Simulation summary

DFT (r2SCAN) predicts that CoPt<sub>2</sub>Al<sub>4</sub> [#12] has an average DOS within approximately ±0.2 eV of the Fermi level of 0.354 states/eV per atom.

r2SCAN+rVV10 predicts that Ni<sub>2</sub>SSe<sub>2</sub> [#166] (under 6 GPa pressure) has an average DOS within approximately ±0.2 eV of the Fermi level of 0.576 states/eV per atom.

DFT-PBEsol predicts that YGe<sub>3</sub> [#63] has an average DOS within approximately ±0.2 eV of the Fermi level of 0.317 states/eV per atom.

DFT-PBEsol predicts that Zr2IrCo3 [R-3m] has an average DOS within approximately ±0.2 eV of the Fermi level of 1.175 states/eV per atom.

BEEF-vdW predicts that RbMnP [P4/nmm] (remark: doubtful: this method may have relaxed the cell to another structure than the given one) has an average DOS within approximately ±0.2 eV of the Fermi level of 0.507 states/eV per atom and a maximum local spin moment of 3.243 μB. As measured, RbMnP (P4/nmm) has an ordered moment of 3.87 μB (powder, for Mn, 12.5 K, neutron diffraction).

DFT (LDA) predicts that Au<sub>2</sub>AgCu<sub>2</sub>In<sub>2</sub> [#12] has an average DOS within approximately ±0.2 eV of the Fermi level of 0.262 states/eV per atom.

DFT-PBEsol gives AuPd2SnBi [P3m1] an average DOS within approximately ±0.2 eV of the Fermi level of 0.490 states/eV per atom, a c<sub>11</sub> of 63.62 GPa, a c<sub>12</sub> of 73.38 GPa, a c<sub>13</sub> of 72.81 GPa, a c<sub>33</sub> of 85.51 GPa and a c<sub>44</sub> of 25.68 GPa.

DFT-PBEsol gives Zr<sub>2</sub>Co<sub>2</sub>Au [#71] an average DOS within approximately ±0.2 eV of the Fermi level of 0.922 states/eV per atom and a maximum local spin moment of 0.000 μB.

DFT (r2SCAN) predicts that Ca<sub>2</sub>Co<sub>2</sub>CuO<sub>5</sub> [#38] (+2% (001) biaxial strain) (remark: doubtful: the run may have ended in a false, metastable or unconverged electronic or spin state) has an average DOS within approximately ±0.2 eV of the Fermi level of 0.405 states/eV per atom, a degree of spin polarisation around E<sub>F</sub> of -69.39 %, a maximum local spin moment of 2.298 μB, an energy relative to the unstrained structure of 14.77 meV per atom and a half-trace of the in-plane stress tensor (compression negative) of 1.349 GPa.

r2SCAN+rVV10 gives PtNiF2 [R-3m] (+3.6% biaxial strain in the (0001) plane) an average DOS within approximately ±0.2 eV of the Fermi level of 0.713 states/eV per atom, a ⟨v<sub>F</sub>⟩ of 2.746 10⁵ m/s, a degree of spin polarisation around E<sub>F</sub> of 2.82 %, a maximum local spin moment of 1.713 μB, an energy relative to the unstrained structure of 23.46 meV per atom and a half-trace of the in-plane stress tensor (compression negative) of 7.178 GPa.

optB86b-vdW predicts that W<sub>3</sub>Si<sub>2</sub> [#127] (+1% (001) biaxial strain) has an average DOS within approximately ±0.2 eV of the Fermi level of 0.523 states/eV per atom.

TM predicts that La<sub>4</sub>RuAu<sub>3</sub> [#25] has an average DOS within approximately ±0.2 eV of the Fermi level of 0.732 states/eV per atom.